First-principles data

Q: What does r²SCAN+rVV10 give for orthorhombic BeLi2Se2 (Ibam)?
A: The volume is 18.3 Å³/atom.

Task: estimate the r²SCAN+rVV10 result for K2AgVS4 (Fddd).
Answer: volume 25.3 Å³/atom
When K2AgVS4 (Fddd) is measured, the volume is 26.18 Å³/atom (diffraction).

Q: What does r²SCAN give for V4MoO13 (P1)?
A: The volume is 13.0 Å³/atom.

Q: What does r²SCAN give for monoclinic LaOHSe (P21/m)?
A: The volume is 19.8 Å³/atom.

Task: estimate the r²SCAN result for hexagonal ThB2 (P6/mmm).
Answer: volume 13.6 Å³/atom

Task: estimate the r²SCAN result for V3Mo3P2 (I222).
Answer: volume 13.7 Å³/atom

Task: estimate the PBEsol result for orthorhombic Mo2B (Cmcm).
Answer: volume 11.9 Å³/atom
Experimentally, Mo2B (I4/mcm) has a volume of 12.15 Å³/atom (diffraction).

Task: estimate the r²SCAN+rVV10 result for rhombohedral SrCO3 (R3m).
Answer: volume 12.5 Å³/atom
Measurements on SrCO3 (Pnma) find a volume of 12.84 Å³/atom (diffraction).